Within GGA-PBEsol, Sn substituting for Sb (site 1 of 2) in LaSb2FeO6 (space group R3) (1 in 6) (remark: doubtful) is found to have a lattice parameter c of 14.43 Å.
Within HSE06@PBE, Ba2HfZrO6 (space group P4/mmm) is found to have a calculated widest DOS gap near the Fermi level E$_{F}$ of 5.150 eV and a calculated electronic gap between occupied and empty levels of 5.150 eV.
Experiment gives PbTe (Fm-3m) an electron affinity of 4.6 eV (photoemission). Within HSEsol, rock-salt lead(II) telluride(001) surface (6.4 Å film) is found to have an E$_{vac}$ − E$_{CBM}$ of 3.20 eV.
Within GGA-PBE, TaSnS$_{2}$ (space group P6$_{3}$/mmc) (remark: doubtful: the k-mesh, or the interpolation on it, may be too coarse) is found to have an average DOS within approximately ±0.4 eV of the Fermi level of 0.273 states/eV per atom.
Neutral Cu at an interstitial site in indium digermanate (space group Fd$\bar{3}$m) (44-atom cell) was studied in r²SCAN, where its maximum change in position of a host atom equals 0.323 Å.
LaSH(100) surface (space group P4/nmm) (8.1 Å film) was studied in HSE06@PBE, where its calculated E$_{g}$^dir equals 2.245 eV.
Within r²SCAN, HfTa$_{2}$ZrNbC$_{5}$ (space group Imm2) is found to have an average DOS within approximately ±0.2 eV of the Fermi level of 0.296 states/eV per atom.
Within r²SCAN, MgZn4Te5 (space group Cm) is found to have an a-axis lattice constant of 7.560 Å, a cell parameter along the b axis of 4.365 Å and a lattice parameter c of 18.09 Å.
Within PET-OMat-S+D3(BJ) (machine-learned potential), Bi4AsSe4Br (space group C2/m) is found to have a volume of 28.7 Å³ per atom.
Within GGA-PBEsol, a neutral Al antisite on the In site in ScIn$_{2}$AlN$_{4}$ (space group C2/m) (32-atom cell) is found to have a mean outward NN displacement Δr around the defect of -0.146 Å and a maximum change in position of a host atom of 0.298 Å.
Within optB88-vdW, N on the C site (next to 1 Si and 3 Ta) in TaSiC$_{2}$ (space group P3m1) (1 in 16) (remark: doubtful: it includes the strain energy of another functional's geometry) is found to have an energy of substitution of -1.80 eV.
InGaPAs (space group I212121) was studied in GGA-PBEsol, where its mixing energy relative to In$_{2}$PAs and Ga$_{2}$PAs in the P$\bar{4}$m2 structure equals 6.279 meV per atom.
The (11-20) surface of CdHg2Se3 (space group P3m1) (4.3 Å film) was studied in GGA-PBEsol, where its surface energy equals 0.20 J/m².
P substituting for N (site 3 of 6) in Ga5AlN6 (space group Cm) (1 in 18) was studied in GGA-PBEsol, where its energy of substitution equals 2.62 eV.
Li$_{2}$ClF(110) surface (space group P4/mmm) (21.2 Å film) was studied in HSE06+D3(BJ) (remark: doubtful: the cells may differ in a second way, such as a distortion that only some of them made, so their differences needn't come from the stated change), where its calculated band-gap energy equals 7.53 eV.
Within GGA-PBE, TiSnS$_{4}$(110) surface (space group Imma) (5.1 Å film) is found to have a surface energy of 0.24 J/m².
MoFeAl(100) surface (space group I4mm) (7.1 Å film) was studied in RPBE (remark: doubtful: it includes the strain energy of another functional's geometry), where its surface energy equals 2.74 J/m².
Si on the N site in hexagonal gallium(III) nitride (1 in 18) was studied in SevenNet-0+D3(BJ) (machine-learned potential), where its energy of substitution equals 6.71 eV.
Cl on the Te site in ordered Mg$_{0.75}$Zn$_{0.25}$Te (space group P$\bar{4}$3m) (1 in 16) was studied in r²SCAN (remark: doubtful), where its total spin moment per cell equals 0.247 μB and its maximum atom-resolved spin moment equals 0.041 μB.
A neutral Ca monovacancy in calcium sulphate (space group Pmn2$_{1}$) (24-atom cell) was studied in GGA-PBEsol, where its mean outward NN displacement Δr around the defect equals 0.016 Å and its maximum change in position of a host atom equals 0.435 Å.
Tl$_{4}$In$_{3}$GaSe$_{8}$ (space group P$\bar{4}$2m) was studied in PET-OMAD-S (machine-learned potential), where its bulk modulus K equals 28 GPa.
Within GGA-PBE, Ta$_{2}$NbCN$_{2}$ (space group Amm2) is found to have an a-axis lattice constant of 2.929 Å, a cell parameter along the b axis of 9.226 Å, a lattice parameter c of 5.227 Å, a density of 11.63 g/cm³, an average nearest-neighbor distance of 2.105 Å and an average bond length from Nb to its 3 closest atoms of 2.067 Å.
A sheet of PbSiCTe (space group R3m) (2 layers) was studied in HSE06@PBE (remark: doubtful), where its VBM depth below vacuum equals 4.64 eV.
BaCaCu$_{4}$O$_{4}$ (space group I$\bar{4}$m2) was studied in r²SCAN, where its volume equals 15.0 Å³ per atom.
The (10-10) surface of KAgBr2 (space group P-3m1) (7.3 Å film) was studied in SevenNet-l3i5 (machine-learned potential), where its surface energy equals 0.08 J/m².
Measurements on the (10-10) surface of ZnO (P63mc) find an electron affinity of 4.6 eV (single crystal, (10-10) face, sputtered and annealed, extrapolated to time zero after annealing, ARUPS). wurtzite zinc(II) oxide(10$\bar{1}$0) surface (5.7 Å film) was studied in GGA-PBEsol, where its E$_{vac}$ − E$_{CBM}$ equals 4.65 eV.
A sheet of SnGeS$_{2}$Se$_{2}$ (space group Pm) (2 layers) was studied in PBE+D3(BJ) (remark: doubtful), where its VBM depth below vacuum equals 5.64 eV.
As measured, W (Im-3m) has a mean surface energy of 2.9 J/m² (crystal-vapour). Within EAM (force field), wolfram(111) surface (space group Im$\bar{3}$m) (7.3 Å film) is found to have a surface energy of 2.97 J/m².
The (010) surface of FeB-type YNi (space group Pnma) (8.1 Å film) was studied in GGA-PBEsol, where its average DOS within approximately ±0.2 eV of the Fermi level equals 0.746 states/eV per atom.
Within PET-MAD-S 1.6 (machine-learned potential), the (010) surface of WSiGe (space group Pmmn) (16.1 Å film) is found to have a surface energy of 1.65 J/m².
Ge substituting for P (next to 3 Ba and 6 Li) in LiBaP (space group P31m) (1 in 9) was studied in DFT-LDA, where its total spin moment per cell equals 0.915 μB and its maximum atom-resolved spin moment equals 0.328 μB.
In the lab, bulk Sn (α) shows a band gap of 0.0 eV (0 K, direct). elemental tin(111) surface (space group Fm$\bar{3}$m) (11.2 Å film) was studied in GGA-PBE, where its calculated band-gap energy equals 0.00 eV.